DFT results

Pb2HfTiO6 (lead hafnium titanium oxide) (P4mm, No. 99)
functional: MACE-MPA-0 (machine-learned potential)
atomic volume: 14.0 Å³/atom

TaNbP2 (Cc)
functional: PBEsol
atomic volume: 15.5 Å³/atom

ScAl2BN4 (Pm, No. 6)
functional: PBE
atomic volume: 10.3 Å³/atom

AlGaP2 (aluminum gallium phosphide) (P3m1, No. 156), under biaxial strain of -1% in the (0001) plane
functional: GFN1-xTB (tight binding)
atomic volume: 21.6 Å³/atom

zinc-blende VN (F-43m)
functional: TPSS
atomic volume: 11.0 Å³/atom
experiment: VN (Fm-3m): volume = 8.79 Å³/atom (diffraction)

Pb3HfTi2O9 (Cmmm)
functional: revPBE
atomic volume: 13.4 Å³/atom

L10 CoPd
functional: PET-OMat-S (machine-learned potential)
atomic volume: 13.3 Å³/atom

In2SbBi (P4mm, No. 99), under an applied pressure of 6 GPa
functional: vdW-DF2
atomic volume: 30.4 Å³/atom

CdZn5S6 (cadmium zinc sulfide) (P3m1, No. 156), under biaxial strain of +3% in the (0001) plane
functional: PBEsol
atomic volume: 20.9 Å³/atom

VSiO4 (I41md, No. 109)
functional: MACE-MPA-0 (machine-learned potential)
atomic volume: 9.1 Å³/atom

ScAlN2 (scandium aluminum nitride) (P4/mmm, No. 123), under an applied pressure of 6 GPa
functional: LDA
atomic volume: 9.4 Å³/atom

N-phase NaNbO3
functional: PET-OMAD-S (machine-learned potential)
atomic volume: 12.0 Å³/atom
experiment: volume = 11.93 Å³/atom (84 K, diffraction)

Al5GaP6 (aluminum gallium phosphide) (P31m, No. 157), under biaxial strain of -1.6% in the (0001) plane
functional: PBEsol
atomic volume: 20.1 Å³/atom

B2 CoFe
functional: LDA
atomic volume: 10.5 Å³/atom
experiment: volume = 11.66 Å³/atom (diffraction)

TiFe3O6 (titanium iron oxide) (R3, No. 146)
functional: LDA
atomic volume: 9.5 Å³/atom

SrAl2SnO6 (strontium aluminum tin oxide) (I-42m, No. 121)
functional: PBEsol
atomic volume: 10.4 Å³/atom

TaWMo2P4 (tantalum tungsten molybdenum phosphide) (Cm, No. 8), under biaxial strain of -1% in the (100) plane
functional: PBE
atomic volume: 14.7 Å³/atom

Fe-Co compound FeCo7 (P4/mmm, No. 123), under uniaxial strain of -1% in the [100] direction
functional: SevenNet-0 (machine-learned potential)
atomic volume: 10.9 Å³/atom

rock-salt InN (Fm-3m)
functional: PBE
atomic volume: 13.0 Å³/atom
experiment: InN (P63mc): volume = 15.39 Å³/atom (diffraction)

β-MnO2 (P42/mnm, No. 136)
functional: PBE
remark: not the ground state
atomic volume: 9.5 Å³/atom
experiment: volume = 9.25 Å³/atom (diffraction)

K2ThF6 (potassium thorium fluoride) (P-62m, No. 189)
functional: PBEsol
atomic volume: 15.7 Å³/atom

NbWMo2S8 (Cm)
functional: PBE+D3(BJ)
atomic volume: 17.6 Å³/atom

BiVTe4 (bismuth vanadium telluride) (P-6m2, No. 187)
functional: PBE+D3(BJ)
atomic volume: 27.1 Å³/atom

Mg3ZnTe4 (Cmmm), -1.5% uniaxial strain along [001]
functional: PET-OMAD-S (machine-learned potential)
atomic volume: 24.9 Å³/atom

Ga4Sb3Bi (P1, No. 1), ordered Cm structure with 42% unlike-atom pairs
functional: PET-OMat-S+D3(BJ) (machine-learned potential)
atomic volume: 29.6 Å³/atom

PbSi7C8 (P3m1, No. 156)
functional: LDA
atomic volume: 11.0 Å³/atom

SnGe6C (P3m1)
functional: PBE
atomic volume: 22.6 Å³/atom

chalcopyrite AgGaSe2
functional: CHGNet 0.3.0 (machine-learned potential)
atomic volume: 25.8 Å³/atom
experiment: volume = 24.42 Å³/atom (diffraction)

NiO (P42/mmc), -2% uniaxial strain along [100]
functional: LDA
atomic volume: 9.1 Å³/atom
experiment: unstrained NiO (Fm-3m): volume = 9.12 Å³/atom (diffraction)

HfZrTi2N4 (hafnium zirconium titanium nitride) (Cmmm, No. 65), under biaxial strain of +3% in the (001) plane
functional: r²SCAN
atomic volume: 11.3 Å³/atom

Sr2HfNbO6 (strontium hafnium niobium oxide) (P4/mmm, No. 123)
functional: r²SCAN
atomic volume: 13.6 Å³/atom

hexagonal Li3Sb
functional: PET-MAD-S 1.6 (machine-learned potential)
atomic volume: 19.6 Å³/atom
experiment: volume = 19.88 Å³/atom (diffraction)